Simulation summary

With SevenNet-l3i5 (machine-learned potential), we obtain for Cd5SSe2Te2 (R3m) a stiffness matrix element C44 of 11.40 GPa.
Calculations on KLiMnS2 (I-4m2, #119) with PET-OMat-S (machine-learned potential) (remark: not the ground state) yield a stiffness matrix element C44 of 2.89 GPa, a VRH Poisson's ratio of 0.330, a vL (polycrystal) of 4.097 km s⁻¹, a shear sound speed (polycrystalline) of 2.062 km s⁻¹ and a Debye temperature derived from elastic moduli of 245.6 K.
Calculations on TaSiC2 (R3m, #160) with PET-OMat-S (machine-learned potential) yield a stiffness matrix element C44 of 53.62 GPa.
When unstrained LaO (Fm-3m) is measured, the Debye temperature is 305 K (polycrystal, calorimetric, normal-state heat capacity). With r2SCAN, we obtain for LaO (lanthanum monoxide) (Fm-3m, #225) (on the lattice of CeO) a stiffness matrix element C44 of 50.44 GPa, a VRH Poisson's ratio of 0.327, a vL (polycrystal) of 6.149 km s⁻¹, a shear sound speed (polycrystalline) of 3.114 km s⁻¹ and a Debye temperature derived from elastic moduli of 418.7 K.